Calculated properties

At the scattering in proportion to the density of states in r2SCAN with spin-orbit coupling level, Tl2CdSnTe4 [I-42m] (temperature: 300, doping: 20) shows a Seebeck coefficient at 300 K and an electron concentration of 10²⁰ cm⁻³ with a scattering rate proportional to the density of states of -26 μV/K and a Seebeck coefficient at 300 K and a hole concentration of 10²⁰ cm⁻³ (scattering rate proportional to the DOS) of 35 μV/K.

At the r2SCAN+U level, Li2CrCl2F2 [Fdd2] shows a formation enthalpy of -2.34 eV per atom.

According to r2SCAN+rVV10, YH2Cl [Cmcm] has a magnetic moment of 0.00 μB per atom.

At the DFT (r2SCAN) level, manganese hexafluorotitanate [R-3] shows a formation enthalpy of -3.42 eV per atom.

At the DFT (r2SCAN) level, Rb2CoF6 [I4/mmm] shows a formation enthalpy of -2.57 eV per atom.

At the r2SCANh level, sodium lanthanum sulfide [I41/amd] shows an average volume per atom of 25.5 Å3/atom.

According to r2SCAN+U, Mg6MnO8 [Fm-3m] has an average volume per atom of 9.8 Å3/atom.

At the r2SCAN+U level, indium manganite [Pnma] shows a max. atomic moment of 3.38 Bohr magnetons, a magnetization of 0.86 T and a magnetic energy difference ΔE = E_other − E_FM (lowest-energy other order) of 8 meV per magnetic atom. In the lab, MnInO3 (P63cm) shows an ordered moment of 3.25 μB (for Mn, at 1.5 K, by neutron diffraction, on a powder).

According to BEEF-vdW against the same mixture, NaB2AsO6 [R-3] (compare: mixture) has a BEEF-vdW energy relative to the mixture of competing phases of 55 meV per atom.

According to DFT (r2SCAN), CsCdP [P63/mmc] has a density ρ of 4.66 g/cm³ and a cohesive energy E_c of 2.17 eV per atom.

According to r2SCAN+rVV10, LiSiBO4 [I-4] has a magnetic moment of 0.00 μB per atom.

At the PBEsol+DMFT at 600 K with a fixed double counting level, CoNi5Ga [Cm] (double counting: fixed, kelvin: 600) shows a smaller of the magnetic-ion shares of the valence and conduction band edge states in DMFT, taken as 0 when no gap exists or a wide band sets it of 0.0 %.

According to r2SCAN+rVV10, LuZnScTe4 [Imma] has a density ρ of 6.18 g/cm³, a formation energy with respect to competing phases of 27 meV per atom and a cohesive energy E_c of 4.12 eV per atom.

At the DFT (r2SCAN) level, PbNiF6 [R-3] shows a density ρ of 5.90 g/cm³, a formation energy with respect to competing phases of -38 meV per atom and a cohesive energy E_c of 3.76 eV per atom.

At the r2SCAN+rVV10 level, Cs2NaLuI6 [Fm-3m] shows a calculated energy band gap of 3.79 eV.

According to DFT (r2SCAN), LaBe2H7 [P1] has a formation enthalpy of -0.30 eV per atom.

According to r2SCAN+rVV10, ordered RbGaSe0.5S1.5 [Cm] has a density ρ of 3.52 g/cm³, a formation energy with respect to competing phases of 53 meV per atom and a cohesive energy E_c of 3.64 eV per atom.

According to r2SCAN+U, LiMgFeO3 [Imm2] has a max. atomic moment of 3.98 Bohr magnetons, a magnetization of 0.00 T and a magnetic energy difference ΔE = E_other − E_FM (lowest-energy other order) of -99 meV per magnetic atom.

According to hybrid DFT (HSE06), sodium hexafluorophosphate [Cmc21] has a calculated minimum direct band gap of 9.93 eV.

According to r2SCAN+U, α-titanium monoxide (non-spin-polarized) has an incompressibility of 209 GPa.

At the DFT (PBE) level, HoCrB4 [Cmmm] (remark: 4f moments left out) shows a magnetic moment of 0.00 μB per atom.

At the hybrid DFT (HSE06) level, AgYSe2 [P-3m1] shows a calculated minimum direct band gap of 2.33 eV.

At the DFT (r2SCAN) level, Ba3Sn2O5(OH)4 [C2/m] shows a magnetic moment of 0.00 μB per atom.

At the r2SCAN+U level, LiCo(SO4)F [P-1] shows a formation enthalpy of -1.95 eV per atom.

According to DFT (r2SCAN), LaNi2Ge2 [P4/nmm] has an average volume per atom of 17.1 Å3/atom.

At the DFT (r2SCAN) level, lithium metaborate [P41212] shows an incompressibility of 166 GPa.

At the DFT (PBEsol) level, LuPdAl [P-62m] shows an average volume per atom of 18.6 Å3/atom.

According to DFT (PBE), NaBaPO4 [P3m1] has an average volume per atom of 14.6 Å3/atom.

At the DFT (r2SCAN) level, ZrRuSi [Pnma] shows a density ρ of 7.57 g/cm³, a formation energy with respect to competing phases of 15 meV per atom, a cohesive energy E_c of 6.54 eV per atom and an electronic density of states at the Fermi level N(E_F) of 0.31 per eV per atom.

According to r2SCAN+rVV10, Rb4BaS3 [Imm2] has a density ρ of 2.89 g/cm³, a formation energy with respect to competing phases of 101 meV per atom and a cohesive energy E_c of 3.28 eV per atom.

At the DFT (r2SCAN) level, ZrPdAuIn [F-43m] shows a shear modulus of 27 GPa and a tensile modulus of 77 GPa.

According to r2SCAN+rVV10, Rb7V2Cl11 [C2/m] has a magnetic moment of 0.00 μB per atom.